Computed values

Al1 F8 Ga1 Na2 in Amm2 by DFT (PBEsol) → mean atomic volume 12.6 A^3/atom
PdPtTe2 in R3m by PET-OMAD-S (machine-learned potential) → mean atomic volume 22.2 A^3/atom
Bi2 Ca1 in Cmcm by PET-OMAD-S (machine-learned potential) → mean atomic volume 29.8 A^3/atom [observed: volume = 30.82 Å³/atom (diffraction)]
In1 N2 Sc1 in P-4m2 by PET-MAD-S 1.6 (machine-learned potential) → mean atomic volume 15.1 A^3/atom
Hf1 Pt2 Se6 in C2/m by PBE+D3(BJ) → mean atomic volume 21.9 A^3/atom
perovskite BaSnO3 by MACE-MPA-0 (machine-learned potential) → mean atomic volume 14.7 A^3/atom [observed: volume = 13.87 Å³/atom (diffraction)]
ZnPb in P4/mmm by RPBE (remark: doubtful: the k-mesh, or the interpolation on it, may be too coarse) → mean atomic volume 25.3 A^3/atom
In6 S1 Se5 in Cm by SevenNet-0+D3(BJ) (machine-learned potential) → mean atomic volume 29.2 A^3/atom